Calculated properties

With DFT (PBE), we obtain for the (001) surface of Co2GeSi [P21] (9.0 Å film) (remark: doubtful: it includes the strain energy of another functional's geometry) a surface energy σ of 1.79 J m⁻². As measured, undoped SiO2 (phase not stated) has a band gap of 9.0 eV (indirect). With DFT (PBE), we obtain for N substituting for O (site 3 of 3) in SiO2 [Ima2] (12.5% N) a theoretical widest gap in the density of states around E$_F$ of 4.043 eV and a theoretical energy of the lowest unoccupied state relative to the highest occupied state of 0.742 eV. Experiment gives CrSiTe3 (R-3) a saturation moment per atom of 0.6 μB (layered van der Waals honeycomb, single crystal, 2 K, isothermal magnetization). With PBE+D3(BJ), we obtain for CrSiTe3 [R-3] a total magnetic moment per atom of 0.60 μB/atom. With DFT (PBEsol), we obtain for CaY$_2$Te$_2$Se$_2$ [P2/m] a unit-cell parameter a of 7.123 Å, a b lattice parameter of 4.237 Å and a c-axis lattice parameter of 7.248 Å. Calculations on a Si-for-As substitution (site 2 of 6) in GaAl$_5$As$_6$ [Cm] (1 out of 18) with HSE06 hybrid DFT (remark: doubtful) yield a net spin magnetic moment per cell of 1 μB. With r2SCAN+rVV10, we obtain for Co6PdPtSi8 [R3] (remark: doubtful: it includes the strain energy of another functional's geometry) a Co$_3$PtSi$_4$–Co$_3$PdSi$_4$ mixing energy (R3 endmembers as reference) of -0.331 meV per atom. Calculations on PtAgCuIn [Pmmm] with DFT (PBEsol) yield a DOS near E$_F$ (about ±0.4 eV) of 0.356 states/eV per atom. With r2SCAN+D4, we obtain for GaLuO$_3$ [Cm] a theoretical widest gap in the density of states around E$_F$ of 2.346 eV and a theoretical energy of the lowest unoccupied state relative to the highest occupied state of 2.346 eV. Calculations on Cu6Br5Cl [P31m] with DFT (PBE) yield a calculated density of 4.942 g/cm³, an average nearest-neighbor distance ⟨d$_{NN}$⟩ of 2.421 Å, a unit-cell parameter a of 6.931 Å, a c-axis lattice parameter of 6.592 Å, an average nearest-neighbor distance around Cl (CN = 4) of 2.357 Å and an average nearest-neighbor distance around Br (CN = 4) of 2.479 Å. With r2SCAN meta-GGA, we obtain for MnInV$_2$O$_8$ [C2/m] (remark: doubtful: the run may have ended in a false, metastable or unconverged electronic or spin state) a total magnetic moment per atom of 0.20 μB/atom. Calculations on a neutral Mg antisite on the Zn site in Mg$_2$AgZn [Fm$\bar{3}$m] (32-atom cell, chemical potentials of the pure elements) with DFT (PBE) yield a ΔE$_f$ of 0.23 eV. With rev-vdW-DF2, we obtain for a neutral Mo interstitial in ordered MoS$_{0.75}$Te$_{1.25}$ [Pm] (24-atom cell, chemical potentials of the pure elements) a ΔE$_f$ of 3.33 eV. In the lab, ZrB2 (P6/mmm) shows a formation enthalpy of -326.6 kJ/mol (hexagonal, 298 K). Calculations on AlB2-type ZrB2 [P6/mmm] with DFT (PBEsol) yield an E$_{form}$ of -1.08 eV per atom. In the lab, CdIn2S4 (spinel, Fd-3m) shows a band gap of 2.28 eV (300 K, indirect, allowed, optical). With r2SCAN meta-GGA, we obtain for cadmium indium sulfide [Ama2] a theoretical electronic band gap of 1.48 eV. With r2SCAN meta-GGA, we obtain for the (11-20) surface of Li5TlIn [R3m] (11.4 Å film) a vacuum work function of 3.55 eV. With DFT (PBE), we obtain for Cs$_2$SnBr$_2$I$_4$ [Imm2] a CBM effective mass of 0.31 m0. With GFN1-xTB (tight binding), we obtain for a Ga-for-Ge substitution (next to 3 Ge and 1 Si) in GeSi$_2$ [P3m1] (1 out of 12) a theoretical energy of the lowest unoccupied state relative to the highest occupied state of 0.000 eV. Calculations on In2Al3As4Sb [Cm] with DFT (PBE) yield an incompressibility of 55 GPa. With DFT (PBE), we obtain for MoSi2-type Ti$_2$Zn(001) surface (slab thickness = 21.4 Å) (remark: doubtful: it includes the strain energy of another functional's geometry) a surface energy σ of 2.28 J m⁻². Calculations on a neutral C interstitial in ζ-Fe2N-type tungsten semicarbide (W-rich case, periodic cell with 24 atoms) with DFT-LDA (remark: doubtful: it includes the strain energy of another functional's geometry) yield a ΔE$_f$ of 1.67 eV. With DFT (PBEsol), we obtain for the (100) surface of In5P3Bi2 [I-4m2] (6.6 Å film) a theoretical electronic band gap of 0.00 eV. With DFT-LDA, we obtain for cadmium tin arsenide(11$\bar{2}$0) surface [R$\bar{3}$m] (slab thickness = 8.0 Å) (remark: doubtful: it includes the strain energy of another functional's geometry) a surface energy σ of 0.68 J m⁻². Calculations on a neutral Se-on-Te antisite (next to 2 Cd and 4 Mg) in Mg2Cd2SeTe3 [Pmmm] (32-atom cell, from the pure elements) with AM05 (remark: doubtful: it includes the strain energy of another functional's geometry) yield a ΔE$_f$ of -0.44 eV. With r2SCAN meta-GGA, we obtain for a S-for-As substitution (4-fold site) in In$_2$Ga$_4$N$_3$As$_3$ [Cm] (with 11.1% sulfur) a unit-cell parameter a of 12.84 Å, a b lattice parameter of 3.690 Å, a c-axis lattice parameter of 9.648 Å, an average distance from the impurity site to the 4 nearest atoms of 2.524 Å and a relative change in volume per atom of -0.049 %. Calculations on a neutral Ga interstitial in NiGa2S4 [C2/m] (28-atom cell) with rev-vdW-DF2 (remark: doubtful: the moment doesn't fit the electron count, so bands are partly filled on this k-mesh) yield a net spin magnetic moment per cell of 1.273 μB and a largest single-site spin moment (m$_{max}$) of 0.784 μB. Calculations on a Sb-for-Ge substitution in stannite-type Cu$_2$FeGeS$_4$ (1 out of 4) with DFT (PBE) (remark: not the ground state) yield a unit-cell parameter a of 5.374 Å, a c-axis lattice parameter of 10.63 Å, an average distance from the impurity site to the 4 nearest atoms of 2.550 Å and a relative change in volume per atom of 2.161 %. Calculations on a C-for-N substitution (next to 4 Nb and 2 Ta) in ordered Ta$_{0.5}$Nb$_{0.5}$N [Pmm2] (with 25% carbon) with DFT (PBEsol) yield a unit-cell parameter a of 2.855 Å, a b lattice parameter of 2.953 Å, a c-axis lattice parameter of 5.118 Å, an average distance from the impurity site to the 6 nearest atoms of 2.219 Å and a relative change in volume per atom of 1.246 %. Calculations on a neutral Bi interstitial in Al$_5$Sb$_4$Bi [I$\bar{4}$m2] (50-atom cell, chemical potentials of the pure elements) with r2SCAN+D4 (remark: doubtful: it includes the strain energy of another functional's geometry) yield a ΔE$_f$ of 3.43 eV. Calculations on a neutral As vacancy in indium(III) arsenide (As-rich case, periodic cell with 32 atoms) with SevenNet-0 (machine-learned potential) yield a ΔE$_f$ of 1.43 eV. With DFT (PBEsol), we obtain for a Sc-for-Ti substitution (site 2 of 3) in Ti$_4$Pt$_4$Ge$_3$Si [Amm2] (1 out of 8) (remark: doubtful) a net spin magnetic moment per cell of 0.258 μB and a largest single-site spin moment (m$_{max}$) of 0.025 μB. Calculations on a Ga-for-Si substitution (next to 1 Si and 3 Sn) in ordered Si$_{0.5}$Ge$_{0.25}$Sn$_{0.25}$ [P3m1] (1 out of 18) with DFT (PBE) (remark: doubtful) yield a net spin magnetic moment per cell of 0.496 μB and a largest single-site spin moment (m$_{max}$) of 0.041 μB. Calculations on a Sn-for-Mo substitution (site 2 of 2) in WMoTe$_2$SSe [P1] (1 out of 4) with rev-vdW-DF2 yield a theoretical energy of the lowest unoccupied state relative to the highest occupied state of 0.144 eV.